Calculated properties

compound & space group & system & experimental value & method & remark & result \\
\hline
CaIn2Te4 & I422 & - & - & PBEsol & - & hole mass (harmonic mean over directions) 0.233 m_e \\
ScCuV2O7 & C2 & - & - & PBEsol+U & - & hole mass (harmonic mean over directions) 5.284 m_e \\
LiTaRhTl & F$\bar{4}$3m & - & - & LDA & - & hole mass (harmonic mean over directions) 0.380 m_e \\
C$_{17}$H$_{22}$B$_{10}$ & P$\bar{1}$ & - & - & r²SCAN+D3(BJ)-ATM & doubtful & hole mass (harmonic mean over directions) 5.871 m_e \\
ordered Sn$_{0.5}$Si$_{1.5}$O$_{3}$ & R3 & - & - & SCAN & - & hole mass (harmonic mean over directions) 0.486 m_e \\
ZrS3 & Cmcm & +0.5% uniaxial strain along [001] & unstrained ZrS3 (P21/m): hole mass = 0.49 m_e (along a, nano-ARPES) & EV93 & - & hole mass (harmonic mean over directions) 1.099 m_e \\
Ga$_{2}$AlAs$_{3}$ & Cm & - & - & PBEsol+D3 & - & hole mass (harmonic mean over directions) 0.122 m_e \\
C6H6AlIO2 & P-1 & - & - & r²SCAN+D3(BJ) & doubtful & hole mass (harmonic mean over directions) 2.581 m_e \\
Li12As2BiP & Imm2 & -3.6% uniaxial strain along [010] & - & AK13 & doubtful & hole mass (harmonic mean over directions) 0.531 m_e \\
Al$_{6}$N$_{5}$Sb & R3 & - & - & WC & doubtful & hole mass (harmonic mean over directions) 0.684 m_e \\
cotunnite (PbCl2) & Pnma & +0.75% shear strain between [010] and [100] & - & mTASK & - & hole mass (harmonic mean over directions) 2.179 m_e \\
Cs$_{4}$CdIn$_{2}$Cl$_{12}$ & R$\bar{3}$m & - & - & rSCAN & doubtful & hole mass (harmonic mean over directions) 1.819 m_e \\
SnPtSe4 & Imma & - & - & r2SCAN & - & hole mass (harmonic mean over directions) 0.544 m_e \\
InBiTa$_{2}$O$_{8}$ & I$\bar{4}$ & - & - & PBEsol & - & hole mass (harmonic mean over directions) 1.638 m_e \\
K$_{3}$Tl$_{2}$Br$_{5}$ & I4/mmm & - & - & MS0 & - & hole mass (harmonic mean over directions) 0.588 m_e \\
SbCr$_{2}$AlO$_{6}$ & R3 & - & - & PBEsol & - & hole mass (harmonic mean over directions) 2.991 m_e; shear modulus (Hill average) 77.81 GPa; Young's modulus (Hill average) 205.8 GPa; elastic constant C11 320.6 GPa; elastic constant C12 166.5 GPa; elastic constant C13 141.4 GPa \\
CdCl3 & C2 & - & - & r2SCAN & doubtful: it relaxed to a cell whose proportions differ from the given one's by over 8% & hole mass (harmonic mean over directions) 3.903 m_e \\
Ta$_{2}$NbSbO$_{10}$ & Pm & +4.5% biaxial strain parallel to (010), zero out-of-plane strain & - & PBEsol & doubtful & hole mass (harmonic mean over directions) 5.598 m_e \\
Al5P2AsSb2 & Imm2 & at 6 GPa & - & r2SCAN & - & hole mass (harmonic mean over directions) 0.279 m_e \\
C$_{5}$H$_{10}$N$_{2}$Se$_{2}$ & C2/c & - & - & r²SCAN+D3(BJ) & - & hole mass (harmonic mean over directions) 2.539 m_e \\
Rb2K2AuBr2Cl & P2/m & - & - & vdW-DF3-opt2 & doubtful & hole mass (harmonic mean over directions) 1.829 m_e \\
PbCdSe$_{2}$ & P6$_{3}$mc & -4.5% uniaxial deformation along [11$\bar{2}$0], cell otherwise fixed & - & r2SCAN & - & hole mass (harmonic mean over directions) 1.076 m_e; energy relative to the unstrained cell 11.19 meV/atom; uniaxial stress, positive in tension -2.517 GPa \\
AgSc$_{4}$AlSe$_{8}$ & P$\bar{4}$2m & uniaxial strain ε = -2.4% along [100] & - & OFR2 & - & hole mass (harmonic mean over directions) 1.238 m_e \\
ZrSi5Ge6 & C222 & - & - & r2SCAN & doubtful & hole mass (harmonic mean over directions) 2.017 m_e \\
Nb2Co2GaBi & I-42d & - & - & vdW-DF2 & - & hole mass (harmonic mean over directions) 0.765 m_e \\
ordered AlGaS$_{2.5}$Se$_{0.5}$ & C2 & - & - & r2SCAN & - & hole mass (harmonic mean over directions) 0.649 m_e; shear modulus (Hill average) 43.09 GPa; Young's modulus (Hill average) 112.5 GPa; Poisson's ratio (Hill average) 0.305; longitudinal speed of sound in a polycrystal 6.248 km/s \\
Ba2Cu2STeF2 & P4mm & - & - & r2SCAN & - & hole mass (harmonic mean over directions) 0.697 m_e \\
C$_{18}$H$_{8}$B$_{2}$N$_{4}$O$_{4}$ & P$\bar{1}$ & P = 3 GPa & - & HSEsol & doubtful & hole mass (harmonic mean over directions) 0.849 m_e \\
SnCl$_{2}$F & I4/mmm & - & - & MVS & doubtful & hole mass (harmonic mean over directions) 0.591 m_e \\
Pb$_{6}$SnSSe$_{6}$ & R3m & - & - & r2SCAN & doubtful & hole mass (harmonic mean over directions) 0.138 m_e \\
AgInSe2 & P42/m & +0.5% uniaxial strain along [100] & - & LAK & - & hole mass (harmonic mean over directions) 1.071 m_e \\
2H-silver aluminum oxide & - & applied [0001]–[11$\bar{2}$0] shear of +2.25% & - & AM05 & doubtful & hole mass (harmonic mean over directions) 2.901 m_e \\